First-principles data

intermetallic AuCuSn$_{2}$ in Imm2, no. 44, (100) plane strained biaxially by +1.5% / PBE / a-axis lattice constant: 4.274 angstrom / cell parameter along the b axis: 10.86 angstrom / lattice parameter c: 7.550 angstrom / mass density: 9.443 g/cc / average nearest-neighbor distance: 2.714 angstrom / minimum first-shell distance around Au: 2.713 angstrom
SrGeMoO$_{6}$ in P312, no. 149, (11$\bar{2}$0) plane strained biaxially by -0.75% / HSE06@PBE / calculated lowest direct bandgap: 3.756 eV
Zr$_{2}$CN in R$\bar{3}$m, no. 166, -2.25% uniaxial deformation along [11$\bar{2}$0], cell otherwise fixed / PET-OMAD-S (machine-learned potential) / strain energy E$_{s}$: 8.564 meV per atom / stress along the uniaxial loading direction (positive for tension): -10.23 GPa
intermetallic CaBi$_{2}$ in Cmcm, no. 63 / r2SCAN / cell volume per atom: 31.2 Å^3/atom; vs measured: volume 30.82 Å³/atom (diffraction)
HfS$_{3}$ (hafnium sulfide) in P2$_{1}$/m, no. 11, (001) plane strained biaxially by +1.5% / PBE0 / calculated bandgap energy: 2.96 eV; vs measured: unstrained HfS3 (ZrSe3 type, P21/m): optical gap 1.95 eV (diffuse reflectance spectroscopy)
Sr$_{3}$HfTiO$_{7}$ (strontium hafnium titanium oxide) in I4mm, no. 107 / PET-OMAD-S (machine-learned potential) / cell volume per atom: 13.6 Å^3/atom
intermetallic WCoCuAl in Pmm2, no. 25 / PBEsol / enthalpy of formation: 0.04 eV/atom
zincblende BP in F$\bar{4}$3m, no. 216 / PBE / mean clamped-ion dielectric constant: 9.194 / polarization-averaged long-wavelength refractive index: 3.032 / Δn (n$_{e}$ − n$_{o}$): 0.000; vs measured: electronic permittivity 8.2 (zinc-blende), refractive index 3